Within DFT-r2SCAN, lanthanum zinc chromium oxide (La2ZnCrO6) in R-3, No. 148 is found to have a maximum spin magnetic moment on a single atom of 1.829 Bohr magnetons.
Within DFT-PBEsol, the (110) face of intermetallic ScCo in Pm-3m, No. 221 (8.7 Å thick layer) is found to have a maximum spin magnetic moment on a single atom of 0.269 Bohr magnetons.
Substitutional Se on the Cl site in rubidium gold chloride (Rb2AuCl) in R-3m, No. 166 (1 out of 7) was studied in DFT-r2SCAN (remark: doubtful: two programs disagree under PBEsol), where its maximum spin magnetic moment on a single atom equals 0.817 Bohr magnetons.
Within optB86b-vdW+U, YTiSi2O7 in C2 is found to have a maximum spin magnetic moment on a single atom of 0.924 Bohr magnetons.
Within PBEsol+U, the (010) surface of Li2UBr6 in C2/m (11.7 Å film) is found to have a maximum spin magnetic moment on a single atom of 2.076 Bohr magnetons.
The (100) face of trirutile WV2O6 (4.6 Å thick layer) was studied in DFT-r2SCAN, where its maximum spin magnetic moment on a single atom equals 1.516 Bohr magnetons.
SrMnCr2O8 in P-3 was studied in rVV10+U (remark: not the ground state), where its maximum spin magnetic moment on a single atom equals 4.453 Bohr magnetons.
Within HISS, the (100) face of strontium gadolinium oxide (Sr2GdO4) in Pbam, No. 55 (6.1 Å thick layer) is found to have a maximum spin magnetic moment on a single atom of 6.817 Bohr magnetons.
Within HISS, titanium tantalum oxide (TiTaO4) in P21/c, No. 14 is found to have a maximum spin magnetic moment on a single atom of 0.769 Bohr magnetons.
Within MGGAC, the (010) face of gallium vanadium oxide (Ga2V2O7) in C2/m, No. 12 (12.8 Å thick layer) is found to have a maximum spin magnetic moment on a single atom of 1.058 Bohr magnetons.
Within HISS, the (100) face of nickel selenite (NiSeO3) in Pnma, No. 62 (8.8 Å thick layer) (remark: not the ground state) is found to have a maximum spin magnetic moment on a single atom of 1.804 Bohr magnetons.
double perovskite LiLa2MoO6 was studied in vdW-DF2, where its maximum spin magnetic moment on a single atom equals 0.703 Bohr magnetons.
wurtzite-stannite Cu2MnGeS4 was studied in MS1, where its maximum spin magnetic moment on a single atom equals 4.348 Bohr magnetons. In experiments on it, the ordered moment is 4.3 μB (for Mn, neutron diffraction).
Within TASK, Cd2MnSbO6 in C2/m, No. 12 (remark: not the ground state) is found to have a maximum spin magnetic moment on a single atom of 3.881 Bohr magnetons.
Within DFT-r2SCAN, Se substituting for Br in RbCaBrI2 in P21/m (1 in 6) (remark: doubtful: the result may have an error that comes from the set-up or the analysis) is found to have a maximum spin magnetic moment on a single atom of 0.678 Bohr magnetons.
The (101) surface of RbCo2Se2 in I4/mmm (11.0 Å film) was studied in DFT-HSE06, where its maximum spin magnetic moment on a single atom equals 2.300 Bohr magnetons.
niobium vanadium iodide (NbVI6) in P-31m, No. 162 was studied in PBE0, where its maximum spin magnetic moment on a single atom equals 2.549 Bohr magnetons.
Within DFT-HSE06, barium lead vanadium oxide (BaPbVO4) in Cmcm, No. 63 is found to have a maximum spin magnetic moment on a single atom of 0.855 Bohr magnetons.
Within DFT-HSE06, the (010) surface of PbCuF4 in C2/m (11.5 Å film) is found to have a maximum spin magnetic moment on a single atom of 0.813 Bohr magnetons.
Within DFT-PBEsol, BaFe2B2O7 in R32, No. 155 (remark: not the ground state) is found to have a maximum spin magnetic moment on a single atom of 3.681 Bohr magnetons.
Within HSEsol, ErSeO3Cl in Pnma, No. 62 is found to have a maximum spin magnetic moment on a single atom of 2.962 Bohr magnetons.
Within HSEsol, Sr3LaFe4O12 in Im-3m is found to have a maximum spin magnetic moment on a single atom of 3.743 Bohr magnetons.
Within HISS, the (110) face of intermetallic Fe4ZnGa in C2/m, No. 12 (10.5 Å thick layer) (remark: doubtful: the result may have an error that comes from the set-up or the analysis) is found to have a maximum spin magnetic moment on a single atom of 3.051 Bohr magnetons.
NbMoHfTiO8 in P2 was studied in LAK, where its maximum spin magnetic moment on a single atom equals 2.378 Bohr magnetons.
potassium nickel iridium chloride (KNiIrCl6) in P312, No. 149 was studied in DFT-PBEsol, where its maximum spin magnetic moment on a single atom equals 1.403 Bohr magnetons.
Within r2SCAN+rVV10, the (11-20) face of TlMnSbI6 in P312, No. 149 (3.8 Å thick layer) is found to have a maximum spin magnetic moment on a single atom of 4.552 Bohr magnetons.
strontium hafnium iron oxide (Sr3HfFe2O9) in P-3m1, No. 164 was studied in r2SCAN+rVV10, where its maximum spin magnetic moment on a single atom equals 3.362 Bohr magnetons.
Within DFT-r2SCAN, the (010) face of dicalcium manganate (Ca2MnO4) in Pbam, No. 55 (9.2 Å thick layer) is found to have a maximum spin magnetic moment on a single atom of 2.682 Bohr magnetons.
Within HISS, the neutral Pd vacancy (site 4 of 5) in chromium palladium telluride (CrPd14Te) in P4/mmm, No. 123 (32-atom simulation cell) is found to have a maximum spin magnetic moment on a single atom of 3.751 Bohr magnetons.
Within DFT-PBEsol, the (110) face of nickel platinum fluoride (Ni2PtF8) in C2/m, No. 12 (10.8 Å thick layer) (remark: not the ground state) is found to have a maximum spin magnetic moment on a single atom of 1.639 Bohr magnetons.
Within DFT (LDA), a neutral Ta antisite on the Al site in intermetallic TaFe2Al in P4/mmm, No. 123 (32-atom simulation cell) is found to have a maximum spin magnetic moment on a single atom of 0.001 Bohr magnetons.
Within DFT-r2SCAN, substitutional Ru on the Ta site in M'-yttrium tantalate in P2/c, No. 13 (1 out of 4) (remark: doubtful: differences from other cells or methods may come from unequal k-meshes, smearings or other settings) is found to have a maximum spin magnetic moment on a single atom of 1.641 Bohr magnetons.